## Mg1 Mn3 Ni1 O8 [R-3m, #166]
r2SCAN+U results
E_f: -1.94 eV atom⁻¹

## anti-rutile dititanium nitride, NSP calculation
r2SCAN meta-GGA results
E_f: -1.46 eV atom⁻¹
experiment: Ti2N (P42/mnm): formation enthalpy -397.4 kJ/mol (handbook value quoted as experimental)

## Bi1 S2 Sc4 [Cmcm, #63]
r2SCAN meta-GGA results
E_f: -1.49 eV atom⁻¹

## Cu2 Ga2 Se1 Te3 [C2, #5]
r2SCAN+rVV10 results
E_f: -0.37 eV atom⁻¹

## Li3Ta4O12 [P1]
r2SCAN meta-GGA results
E_f: -2.82 eV atom⁻¹

## Ru3 Si1 V2 [P-3m1, #164]
r2SCAN meta-GGA results
E_f: -0.53 eV atom⁻¹

## Gd3 O6 Y1 [R-3, #148]
r2SCAN meta-GGA results
E_f: -3.74 eV atom⁻¹

## Na₂C₂O₄ (sodium oxalate) [P2₁/c, #14]
r2SCAN+rVV10 results
E_f: -1.69 eV atom⁻¹
experiment: formation enthalpy -1318 kJ/mol (298 K)

## Ge4 S1 Th5 [I4/m, #87]
r2SCAN meta-GGA results
E_f: -1.17 eV atom⁻¹

## As4 Ge1 Hg1 In2 [I-42m, #121]
r2SCAN+rVV10 results
E_f: -0.17 eV atom⁻¹

## Mg₂GeO₄ (magnesium orthogermanate) [R-3, #148]
HSE06 hybrid DFT results
E_f: -2.40 eV atom⁻¹

## ordered Hg₀.₂₅Zn₀.₇₅Te [P-43m, #215]
r2SCAN+rVV10 results
E_f: -0.43 eV atom⁻¹